First-principles data

Calculations on tetragonal Sr4AsBiO in #107 with optPBE-vdW yield a heat of formation of -1.68 eV atom⁻¹.
Calculations on rhombohedral Pd3MoSe5 (palladium molybdenum selenide) in #146 with optB86b-vdW (remark: doubtful: it includes the strain energy of another functional's geometry) yield a heat of formation of -0.09 eV atom⁻¹.
With DFT-HSE06, we obtain for rhombohedral ordered Cs1.5Li1.5P in #166 (constrained to the Cs3Li3As2 lattice) a calculated bandgap of 1.71 eV.
With DFT-HSE06, we obtain for orthorhombic ordered Mg3Ta0.5Nb0.5N3 in #38 (remark: doubtful: it includes the strain energy of another functional's geometry) an E_mix (ref. Mg3TaN3 and Mg3NbN3, both Cmcm) of 0.019 meV atom⁻¹.
Calculations on monoclinic KBr2 (potassium bromide) in #12 with DFT-PBEsol yield a heat of formation of -1.30 eV atom⁻¹.
Calculations on SnSe2 in I-42d with vdW-DF2 (remark: doubtful: it relaxed to a cell whose proportions differ from the given one's by over 8%) yield an atomic volume of 35.3 Å³/atom. As measured, SnSe2 (P-3m1) has a volume of 25.64 Å³/atom (diffraction).
With DFT-PBEsol, we obtain for monoclinic ordered Y2Zr0.5Ti0.5Zn3 in #12 (remark: doubtful: two programs disagree under PBEsol) a net magnetization of 0.08 μB/atom.
Calculations on tetragonal MgCrO2 (magnesium chromium oxide) in #123 with DFT-r2SCAN (remark: not the ground state; without LO-TO splitting) yield an ω_max(Γ) of 481 cm⁻¹.